Calculated properties

SCAN gives Ni3Ge4 [R-3m] a calculated bandgap of 0.00 eV.

When Au (Fm-3m) is measured, the band gap is 0 eV (a metal, no gap). r2SCAN predicts that Au [Cmcm] has a calculated bandgap of 0.00 eV.

Measurements on unstrained TiCo (Pm-3m) find a band gap of 0 eV (a metal, no gap). PBEsol+DMFT predicts that TiCo [Pm-3m] (-3.6% [111] uniaxial strain) has a calculated bandgap of 0.00 eV.

r2SCAN predicts that InAl3AsPSb2 [I2_12_12_1] has a calculated bandgap of 1.41 eV.

Experimentally, Ga0.5In0.5As (alloy) has a band gap of 0.8 eV (polycrystal, 100 K, direct, n = 5e16 to 2.5e18 cm-3, photoconductivity). HSE06 gives InGaAs2 [P3m1] (under biaxial strain of +1.6% in the (10-10) plane) a calculated bandgap of 0.25 eV.

HSE06 predicts that ScAl2GeNO [R-3m] has a calculated bandgap of 0.00 eV.

HSE06 predicts that GaInAl2N4 [C2/m] (on the lattice of ScInAl2N4) has a calculated bandgap of 2.96 eV.

HSE06 gives RbCaSbBr6 [P312] a calculated bandgap of 3.89 eV.